DFT-PBEsol gives ordered Ga0.5Al0.5As (R3m, rhombohedral) a V/N of 22.8 Å3/atom.
DFT-PBEsol predicts that Zr3O (P6322) (-1% biaxial strain in the (0001) plane) has a V/N of 17.2 Å3/atom. In the lab, unstrained Zr3O (R-3c) shows a volume of 17.83 Å³/atom (diffraction).
SevenNet-l3i5 (machine-learned potential) predicts that 6H-zinc sulphide (-1.5% [11-20] uniaxial strain) has a V/N of 20.1 Å3/atom. When unstrained ZnS (4-layer polytype, P63mc) is measured, the volume is 19.81 Å³/atom (diffraction).
DFT (LDA) gives Ni3 Ti2 V1 (R-3m, rhombohedral) a V/N of 12.3 Å3/atom.
OFR2 gives L12 ZrPt3 (Pm-3m, cubic) a V/N of 16.1 Å3/atom. When it is measured, the volume is 15.88 Å³/atom (diffraction).
DFT-r2SCAN gives Ag2 Ga2 Sc1 Sr1 (P-3m1, trigonal) a V/N of 22.2 Å3/atom.
DFT-r2SCAN predicts that TiAl2 (I41/amd) (-2.4% biaxial strain in the (100) plane) has a V/N of 15.2 Å3/atom. When unstrained TiAl2 (Cmmm) is measured, the volume is 16.09 Å³/atom (diffraction).
DFT (LDA) predicts that Pt2 Si2 Zr1 (I4/mmm, tetragonal) has a V/N of 15.5 Å3/atom.
DFT-r2SCAN predicts that Cd2 S1 Se3 Sn1 (Cm, monoclinic) (Cm-ordered, unlike-pair fraction 67%) has a V/N of 29.2 Å3/atom.
MACE-MPA-0+D3(BJ) (machine-learned potential) gives Rb2TlTb3S6 (C2/m) (at 0.5 GPa) a V/N of 26.2 Å3/atom.
DFT-r2SCAN gives KYIn2I6 (R3) a V/N of 46.7 Å3/atom.
PET-OMat-S (machine-learned potential) predicts that Al2 As3 In2 N1 (Pmm2, orthorhombic) has a V/N of 22.3 Å3/atom.